Simulation summary

SrCuO2 (space group Cmcm), -1% uniaxial strain along [010] / r2SCAN+rVV10 / average DOS within approximately ±0.2 eV of the Fermi level: 0.368 states/eV per atom / spin polarisation in the vicinity of the Fermi level: -64.15 % / maximum local spin moment: 0.563 μB / energy relative to the unstrained structure: 0.511 meV per atom / uniaxial stress (tension positive): -1.312 GPa
SiCl4 (space group I-43m, no. 217), at 1 GPa / r2SCAN+rVV10 / electron effective mass m*: 0.74 m₀
Sr2MnWO6 (space group P21/c) / DFT-PBEsol (remark: not the ground state) / net magnetization: 0.50 Bohr magnetons per atom
Pd5CuCd4 (space group P4/mmm, no. 123), +3% uniaxial strain along [110] / PET-OMAD-S (machine-learned potential) / energy relative to the unstrained structure: 4.000 meV per atom / uniaxial stress (tension positive): 2.590 GPa
MgSc2Fe (space group P4/mmm), -1% biaxial strain in the (001) plane / DFT-HSE06 / calculated E_gap: 0.00 eV
Na3Ba3As2Bi (space group P-62m, no. 189), at 1.5 GPa / DFT-PBEsol / V/N: 30.0 Å³ per atom
PdIn8 (space group I4/mmm, no. 139) / MS-B86bl (remark: doubtful: it includes the strain energy of another functional's geometry) / E_form: -0.03 eV/atom
alpha-PbO / DFT (LDA) / electron effective mass m*: 0.30 m₀
CaF2-type NiSi2, +0.75% biaxial strain in the (001) plane / GFN1-xTB (tight binding) / energy relative to the unstrained structure: -0.131 meV per atom / ⟨σ∥⟩ (tension positive): -0.004 GPa
Be2GeSiAs4 (space group I-4, no. 82) / TASK / electron effective mass m*: 0.30 m₀
MnFeSe2 (space group P-4m2, no. 115) / DFT (LDA) / average DOS within approximately ±0.2 eV of the Fermi level: 0.867 states/eV per atom / mean magnitude of the group velocity on the Fermi surface: 2.157 10⁵ m/s / spin polarisation in the vicinity of the Fermi level: -30.36 % / maximum local spin moment: 1.190 μB
TaMoSSe3 (space group P3m1, no. 156) / rev-vdW-DF2 / V/N: 20.3 Å³ per atom
Cu3Cd2AsO6 (space group C2/m) / DFT-r2SCAN / calculated density: 6.243 g/cm^3 / mean NN distance: 1.911 Å / unit-cell parameter a: 5.595 Å / b-axis lattice constant: 9.837 Å / lattice constant c: 6.034 Å / β (conventional cell): 110.1 degrees
CTe2 (space group R-3c), at 1 GPa / HSE06+D3 / V/N: 32.5 Å³ per atom
CaRhFeP2 (space group I-4m2) / r2SCAN+SOC / average DOS within approximately ±0.2 eV of the Fermi level: 0.385 states/eV per atom
palmierite-type Ba3V2O8, +1% uniaxial strain along [1-100], other dimensions held / DFT-HSE06 / calculated direct band gap: 5.493 eV / median optical transition energy: 9.342 eV; vs measured: unstrained Ba3V2O8 (R-3m): band gap 3.8 eV (powder, diffuse reflectance)
VMnFeIn (space group F-43m), on the lattice of VMnFeAl / WC / average DOS within approximately ±0.2 eV of the Fermi level: 0.683 states/eV per atom / mean magnitude of the group velocity on the Fermi surface: 1.989 10⁵ m/s / spin polarisation in the vicinity of the Fermi level: -73.13 % / maximum local spin moment: 0.729 μB
HfNbN (space group P4/nmm, no. 129) / PET-OMat-S (machine-learned potential) / elastic modulus C44: 95.53 GPa / Voigt-Reuss-Hill Poisson ratio ν_VRH: 0.295 / longitudinal sound velocity vl (polycrystalline): 5.558 km s⁻¹ / vt (polycrystal): 2.999 km s⁻¹ / elastic Debye temperature θD: 411.1 K
In3Al4P4As3 (space group R3m), at 3 GPa / PET-MAD-S 1.6 (machine-learned potential) / V/N: 22.8 Å³ per atom
In3Al4AsBi6 (space group R3m, no. 160) / PET-OMAD-S (machine-learned potential) / softest optical mode frequency at q = 0 (negative if unstable): 18.50 1/cm
Nb3Mo2Al (space group P4/mmm, no. 123) / DFT-PBEsol / softest optical mode frequency at q = 0 (negative if unstable): 96.67 1/cm
Cu3AsS2Se2 (space group Fmm2, no. 42), +2.4% biaxial strain in the (100) plane, other dimensions held / vdW-DF3-opt1 / average DOS within approximately ±0.2 eV of the Fermi level: 0.313 states/eV per atom
TiNb2NiSi4 (space group Pm, no. 6), on the lattice of TiW2NiSi4 / DFT-PBEsol / calculated E_gap: 0.00 eV
Cr6GaP (space group Pm-3, no. 200) / SevenNet-l3i5 (machine-learned potential) / V/N: 11.6 Å³ per atom